r2SCAN meta-GGA run on SrBiFeZrO6 (space group R3) (remark: not the ground state) finished: net magnetic moment = 0.50 μB/atom
r2SCAN meta-GGA run on ScAgIn2 (space group P4/mmm), P4/mmm order with 33% unlike pairs finished: density = 7.545 g/cm³, mean distance to the nearest neighbour = 3.009 Å
r2SCAN+D3(BJ)-ATM run on NaLi2AgI4 (space group I-42m) finished: theoretical band gap = 3.73 eV
DFT-LDA run on FeCoIn (space group P3m1) finished: volume = 13.0 Å³/atom
DFT (PBEsol) run on Zr3Rh2PdAl3 (space group P-62m) finished: theoretical band gap = 0.00 eV
HSE06 hybrid DFT run on theta-Al2O3, uniaxial strain ∥ [100]: +1.2% finished: longest distance from O to its first shell of neighbours = 1.997 Å, mean transverse strain = -0.329 %
DFT (PBEsol) run on Ga3AlPBi3 (space group Pmm2) finished: elastic Debye temperature = 209.1 K
DFT (PBEsol) run on BaPbGe2O6 (space group Fm-3m) finished: lowest optical phonon at the zone centre (negative if imaginary) = 51.37 cm⁻¹
DFT-LDA run on HfAlN (space group P4/nmm) finished: density of states within about 0.2 eV of the Fermi level = 0.301 states/eV per atom
DFT-LDA run on Ti2Co3Al (space group P4/mmm), ε_biax = -2.25% in the (001) plane finished: density of states within about 0.2 eV of the Fermi level = 1.073 states/eV per atom, largest spin moment on one atom = 0.000 μB
r2SCAN meta-GGA run on Cu2AlBSe4 (space group Ama2) finished: hole mass (harmonic mean over directions) = 0.359 m_e
MS-PBEl run on MgRh4Al3 (space group Cmmm) finished: density of states within about 0.2 eV of the Fermi level = 0.171 states/eV per atom
HSE06+D3 run on C18H8N4O2 (space group C2/m), at 1 GPa (remark: doubtful) finished: hole mass (harmonic mean over directions) = 1.729 m_e
r2SCAN meta-GGA run on V3Al2C2N3 (space group R3m) finished: lattice constant a = 2.894 Å, lattice constant c = 35.94 Å, density = 5.215 g/cm³, mean distance to the nearest neighbour = 2.034 Å, shortest distance from C to its first shell of neighbours = 2.019 Å, longest distance from C to its first shell of neighbours = 2.070 Å
MS2 run on GaB2P2Sb (space group P3m1) finished: theoretical smallest direct gap = 1.055 eV
r2SCAN+D3(BJ) run on CH4N2Se (space group Pnma) finished: volume = 11.7 Å³/atom
r2SCAN meta-GGA run on Y3LuC3 (space group Cc) finished: density = 6.660 g/cm³, mean distance to the nearest neighbour = 2.385 Å, lattice constant a = 7.813 Å, lattice constant b = 11.12 Å, lattice constant c = 6.730 Å, β of the conventional cell = 125.4 °
MS-PBEl run on Ta2NbW8 (space group C2/m), P = 6 GPa finished: density of states within about 0.4 eV of the Fermi level = 0.409 states/eV per atom
DFT (PBEsol) run on Mg3Lu4Ga (space group P4/mmm) finished: volume = 23.6 Å³/atom
PBEsol+U+D3 run on LiBiO2 (space group P21/m) finished: volume = 14.2 Å³/atom; vs lab value: LiBiO2 (Ibam): volume = 14.51 Å³/atom (diffraction)
DFT (PBEsol) run on KLaTi2O6 (space group C2/m) (remark: doubtful) finished: mean electron effective mass = 1.74 m_e
rev-vdW-DF2 run on HfSeS (space group P-3m1) finished: volume = 23.4 Å³/atom
r2SCAN meta-GGA run on NbW6Al (space group P4/mmm), +2.4% biaxial strain in (001), no Poisson relaxation finished: density of states within about 0.2 eV of the Fermi level = 0.744 states/eV per atom, energy relative to the unstrained cell = 32.07 meV/atom, mean in-plane stress, positive in tension = 12.78 GPa
HISS run on C4H12Br4FeP (space group F-43m), P = 1.5 GPa finished: net magnetic moment = 0.23 μB/atom
HSE06 hybrid DFT run on Sr2Co2In (space group Immm), spins ferromagnetic finished: net magnetic moment = 0.64 μB/atom
vdW-DF3-opt1 run on HfZr2STe5 (space group Cm) finished: density of states within about 0.2 eV of the Fermi level = 0.237 states/eV per atom
PET-OMAD-S+D3(BJ) (machine-learned potential) run on ordered Ga0.5Al0.5P (space group C2/m) finished: bulk modulus = 78 GPa
mBEEF run on Sc5Sb4S (space group Immm) finished: density of states within about 0.2 eV of the Fermi level = 0.262 states/eV per atom
DD-r2SCANH run on BaSeI (space group Immm), in the BaSeBr lattice finished: theoretical band gap = 3.41 eV
PET-OMat-S (machine-learned potential) run on Zr2TiCo3Cu6 (space group Fmmm), +1.6% biaxial strain in (001), no Poisson relaxation finished: energy relative to the unstrained cell = 6.779 meV/atom, mean in-plane stress, positive in tension = 4.910 GPa
r2SCAN meta-GGA run on TiFe5Co3 (space group Imm2) (remark: doubtful) finished: volume = 11.9 Å³/atom
r2SCAN+rVV10 run on C3H9ClSi (space group P21/m) finished: volume = 10.8 Å³/atom; vs lab value: volume = 11.72 Å³/atom (157 K, diffraction)